| crystal | space group | system | functional | remark | result | lab value |
|---|---|---|---|---|---|---|
| In<sub>8</sub>P<sub>3</sub>As<sub>5</sub> | Pm | +2% biaxial strain in (001), no Poisson relaxation | r²SCAN | - | energy relative to the unstrained structure 9.616 meV/atom; average in-plane stress (tensile positive) 2.709 GPa | - |
| intermetallic CuAl | Pm-3m | - | GGA-PBEsol | - | N(E) within ~0.2 eV of E<sub>F</sub> 0.322 states/eV per atom; C<sub>11</sub> 121.3 GPa; C<sub>12</sub> 132.0 GPa; C<sub>44</sub> 52.57 GPa | - |
| PdWS<sub>2</sub>Se<sub>2</sub> | Cm | - | rVV10 | - | density 6.759 g/cm3; ⟨d<sub>NN</sub>⟩ 2.439 Å; lattice parameter a 12.98 Å; b-axis lattice constant 3.402 Å; unit-cell edge length c 6.198 Å; β (conventional cell) 113.1 degrees | - |
| antifluorite Li<sub>2</sub>Te | - | - | GGA-PBE | without LO-TO splitting | highest Γ-point phonon frequency 294 cm⁻¹ | - |
| indium gallium aluminum nitride (In<sub>2</sub>Ga<sub>3</sub>AlN<sub>6</sub>) | P3m1 | +1.6% isotropic strain within the (11-20) plane | GGA-PBE | - | energy relative to the unstrained structure 6.151 meV/atom; average in-plane stress (tensile positive) 4.827 GPa | - |
| scheelite-type CaMoO<sub>4</sub> | - | - | GGA-PBE | without LO-TO splitting | highest Γ-point phonon frequency 858 cm⁻¹ | highest zone-centre phonon = 879 cm⁻¹ (spontaneous Raman) |
| molybdenum tungsten sulfide (MoWS<sub>4</sub>) | P-6m2 | - | PET-OMat-S+D3(BJ) (machine-learned potential) | without LO-TO splitting | highest Γ-point phonon frequency 460 cm⁻¹ | - |
| lutetium aluminum oxide (LuAlO<sub>3</sub>) | P6<sub>3</sub>/mmc | - | GGA-PBE | - | theoretical bandgap energy 3.36 eV | - |